Compound	Space group	System	Functional	Result	measured
Mg4TiN4	Cmcm	temperature: 300	HSE06 hybrid DFT	κL,c (300 K, BTE, HSE06) 14.89 W m-1 K-1; HSE06 isotope effect P = κ_pure/κ_nat − 1 on the lattice thermal conductivity at 300 K 1.61 %	-
Se3 Sr1 Zr1	#62	temperature: 300	HSE06 hybrid DFT	κL,c (300 K, BTE, HSE06) 0.82 W m-1 K-1	-
Ga2 Mg2 S5	#164	temperature: 300	HSE06+D3	κL,c (300 K, BTE, HSE06) 2.20 W m-1 K-1	-
spinel Mg2SiO4	-	temperature: 300	HSE06 hybrid DFT	κL,c (300 K, BTE, HSE06) 30.49 W m-1 K-1	Mg2SiO4 (forsterite, Pnma): thermal conductivity 3.35 W/(m K) (298 K, substrate ceramic)
Cu1 In1 S4 Si1	#82	temperature: 300	HSE06 hybrid DFT	κL,c (300 K, BTE, HSE06) 9.08 W m-1 K-1	-
BaCu2O2	I41/amd	temperature: 300	HSE06 hybrid DFT	κL,c (300 K, BTE, HSE06) 1.81 W m-1 K-1	-
Mg3 O6 Te1	#148	temperature: 300	HSE06 hybrid DFT	κL,c (300 K, BTE, HSE06) 7.57 W m-1 K-1	-
Ca2 Nb1 Nd1 O6	#7	temperature: 300	HSE06 hybrid DFT	κL,c (300 K, BTE, HSE06) 1.61 W m-1 K-1	-
double perovskite Ba2ScSbO6	-	temperature: 300	HSE06 hybrid DFT	κL,c (300 K, BTE, HSE06) 8.32 W m-1 K-1	-
Cd1 Mg1 Se2	#33	temperature: 300	HSE06 hybrid DFT	κL,c (300 K, BTE, HSE06) 5.74 W m-1 K-1	-
monoclinic LaPO4	-	temperature: 300	HSE06 hybrid DFT	κL,c (300 K, BTE, HSE06) 3.15 W m-1 K-1	thermal conductivity 3.61 W/(m K) (polycrystal, 298 K, from thermal diffusivity)
Ag2 S3 Si1 Te1 Zn1	#8	temperature: 300	HSE06 hybrid DFT	κL,c (300 K, BTE, HSE06) 0.85 W m-1 K-1	-
Ag2 Cd1 Ge1 Se2 Te2	#5	temperature: 300	HSE06 hybrid DFT	κL,c (300 K, BTE, HSE06) 1.01 W m-1 K-1	-
O3 Se1 Zn1	#62	temperature: 300	HSE06 hybrid DFT	κL,c (300 K, BTE, HSE06) 1.19 W m-1 K-1	-
Hf1 Mg1 N2	#141	temperature: 300	HSE06 hybrid DFT	κL,c (300 K, BTE, HSE06) 13.86 W m-1 K-1	-
Cd1 Hg1 Te2	#160	temperature: 300	HSE06 hybrid DFT	κL,c (300 K, BTE, HSE06) 1.71 W m-1 K-1	-